Calculated properties

| Compound | Symmetry | observed | Theory | Average volume per atom [Å3/atom] |
|---|---|---|---|---|
| wurtzite indium(III) antimonide | - | InSb (F-43m): volume = 33.85 Å³/atom (diffraction) | PBE | 36.8 |
| cubic barium titanium oxide | Pm-3m | volume = 12.86 Å³/atom (diffraction) | rigid-ion Morse (force field) | 12.8 |
| Al₂InGa₉N₁₂ | Cm | - | GFN1-xTB (tight binding) | 13.2 |
| Mn₂CuAl | Pmmm | - | PBEsol | 12.4 |
| ordered Ge₀.₂₅Si₀.₇₅O₂ | Pmmm | - | SevenNet-l3i5 (machine-learned potential) | 8.4 |
| cubic zinc(II) sulfide | - | volume = 19.09 Å³/atom (diffraction) | Stillinger-Weber (force field) | 19.7 |
| Heusler Co₂FeSi | - | - | PBE | 11.1 |
| ordered Hf₀.₅Zr₀.₅O₂ | Pmmm | - | PBEsol | 12.5 |
| CaMg₇O₂F₁₂ | Pm | - | PBEsol | 10.9 |
| manganese aluminum boride MAB phase | - | volume = 9.35 Å³/atom (diffraction) | PBE | 9.1 |
| ordered Ga₀.₆Al₀.₄Sb | Cm | - | PBEsol | 28.8 |
| ordered Ba₀.₅Ca₀.₅SnO₃ | I-42m | - | PBE | 13.8 |